Computed values

- GaAl3N4 (P-4m2): ωB97X calculated band gap 9.65 eV; vs measured: Al0.75Ga0.25N (alloy, wurtzite, P63mc): band gap 5.25 eV (film, 300 K, deep-UV photoluminescence)
- GaAlPSb (Pmm2), ε_biax = +3% in the (010) plane: PET-MAD-S 1.6 (machine-learned potential) volume 25.6 Å³/atom
- Al3BN2P2 (Cm), at the lattice parameters of Al3BN2As2: DFT-PBEsol lowest optical phonon at the zone centre (negative if imaginary) 153.3 cm⁻¹
- BeAg2TiS4 (I-42m): DFT-PBEsol (remark: doubtful) static dielectric constant 12.5
- Cd3HgSb4As2P2 (Cm): DFT-PBEsol formation energy 0.12 eV/atom
- AgCoPd2As2 (P-4m2): DFT-r2SCAN density of states within about 0.2 eV of the Fermi level 0.434 states/eV per atom, spin polarisation near the Fermi level 22.70 %, largest spin moment on one atom 1.667 μB
- Sc6Ni2PdZn3 (Cmmm): DFT-PBEsol longitudinal speed of sound in a polycrystal 5.330 km/s, transverse speed of sound in a polycrystal 2.846 km/s, elastic Debye temperature 368.2 K
- GaAlIn3BAs6 (Cm): DFT-r2SCAN volume 23.8 Å³/atom
- fluorite-type magnesium fluoride: DFT-HSE06 calculated smallest direct gap 9.467 eV; vs measured: MgF2 (P42/mnm): band gap 12.4 eV (reflectance)
- Ca2La4In2SO (I4/mmm): DFT-HSE06 formation energy -1.28 eV/atom
- Mo5CuAl2 (P-4m2): DFT-r2SCAN calculated band gap 0.00 eV
- MgPd2Cu (Fm-3m): HSE03 density of states within about 0.2 eV of the Fermi level 0.135 states/eV per atom